α-CsI$_3$Pb was studied in DFT (PBEsol), where its average volume per atom equals 49.0 A^3/atom. Experiment gives CsI3Pb (Pnma) a volume of 44.51 Å³/atom (295 K, diffraction).
Within PET-OMat-S+D3(BJ) (machine-learned potential), GeS2 in Ibam (+2.4% biaxial strain in the (001) plane) (remark: doubtful: it relaxed to a cell whose proportions differ from the given one's by over 8%) is found to have an average volume per atom of 26.9 A^3/atom. Measurements on unstrained GeS2 (I-42d) find a volume of 22.88 Å³/atom (diffraction).
Within GLLB-SC, Cd4P6ICl in C2 (+1.6% biaxial strain in the (010) plane) is found to have a m$_h$* (harmonic average over directions) of 0.592 m0.
A two-dimensional (2D) nanosheet of GeBiSbTe4 was studied in DFT (LDA), where its calculated band gap equals 0.84 eV.